zinc indium selenide [#111], ε_biax = -2% in the (001) plane
functional: vdW-DF3-opt1
computed band gap: 0.87 eV
expt.: unstrained ZnIn2Se4 (I-4): band gap 1.82 eV

Ag2SiS3 [C2/c]
functional: HSE
computed band gap: 1.99 eV

boron nitride [#216], +3% shear, axes [110] and [001]
functional: mBJ
computed band gap: 5.70 eV
expt.: unstrained BN (cubic, F-43m): band gap 6.5 eV (300 K)

Na2CdSnS3Se [Cm]
functional: evGW0@r²SCAN
computed band gap: 3.04 eV

β-Si3N4 [P63/m], +1% uniaxial strain along [0001]
functional: DFT-LDA
computed band gap: 3.93 eV
expt.: unstrained Si3N4 (amorphous): band gap 5.0 eV (stoichiometric)

NaYIn2I6 (sodium yttrium indium iodide) [#146]
functional: LDA (VWN)
computed band gap: 2.64 eV

Co3NiTe8 [R-3]
functional: PBEsol+DMFT
computed band gap: 0.00 eV

Sc-Zr-Ru compound ScZrRu2 [#139]
functional: DFT-LDA
computed band gap: 0.00 eV

indium sulphide [#60]
functional: DFT-LDA
computed band gap: 0.21 eV
expt.: In2S3 (β, I41/amd): band gap 2.1 eV (indirect)

RbHgGaF6 (rubidium mercury gallium fluoride) [#149]
functional: WC
computed band gap: 3.16 eV

GdIr2Ga2 [I4/mmm], +2% uniaxial strain along [001]
functional: MS-B86bl
computed band gap: 0.00 eV

Ga2BiSbSe8 [#65]
functional: HSE03
computed band gap: 0.00 eV